Computed values

[B3LYP] monoclinic Ti8AlPb7O24 (No. 8): volume per atom = 15 Å3/atom
[r2SCAN meta-GGA] pyrochlore Sn2Tb2O7, (211) face (remark: may be polar): specific surface energy = 2.0 J m⁻²
[r2SCAN meta-GGA] tetragonal HfSiO4 (No. 141): crystal density = 6.95 g/cm^3, decomposition energy (negative if stable) = -40 meV atom⁻¹, cohesion energy = 7.18 eV atom⁻¹; vs lab value: density = 7 g/cm³ (tetragonal, 298 K)
[r2SCAN meta-GGA] tetragonal AlGaMgSe4 (No. 82), (121) face: specific surface energy = 0.6 J m⁻²
[r2SCAN meta-GGA] tetragonal AlZnBS4 (No. 82): vertical energy gap from the conduction band edge to the next band up = 0.30 eV, smallest separation ΔE_min to the next band for near-edge hole states = 0.22 eV, hole effective mass in the lightest direction = 1.34 m0, largest principal effective mass of holes = 1.96 m0, magnitude of the exchange splitting of the valence band edge = 0.00 eV, energy separation to the next band at the valence band maximum = 0.87 eV
[r2SCAN meta-GGA] orthorhombic AlGaMn (No. 38): G-modulus = 66 GPa, Young's modulus E = 160 GPa
[r2SCAN+rVV10] BaCu2GeSe4 (P3121): calculated bandgap = 0.9 eV; vs lab value: band gap = 1.88 eV (powder)
[r2SCAN+rVV10] Ca3SnSe4 (R-3m): crystal density = 4.38 g/cm^3, decomposition energy (negative if stable) = 36 meV atom⁻¹, cohesion energy = 4.45 eV atom⁻¹
[r2SCAN meta-GGA] tetragonal MoNb3 (No. 123): crystal density = 8.98 g/cm^3, decomposition energy (negative if stable) = 8 meV atom⁻¹, cohesion energy = 6.27 eV atom⁻¹, D(EF) = 1.01 per eV per atom
[r2SCAN meta-GGA] pyrochlore Ru2Lu2O7, interstitial sodium atom: relaxation volume Ω_rel of an interstitial sodium atom = 10.8 Å³, change in the cell's net magnetic moment due to a single sodium interstitial = 0.08 Bohr magnetons
[r2SCAN meta-GGA] Ta6Nb (R-3), (10-10) surface: specific surface energy = 2.7 J m⁻²
[the study of a defect (r2SCAN, against HSE06's band edges)] Ba3Lu2O6 (I4/mmm), interstitial Na: defect formation energy at mid-gap under the most favorable growth conditions = 0.01 eV, energy to form the interstitial from its elemental reservoir at a mid-gap Fermi level = 0.01 eV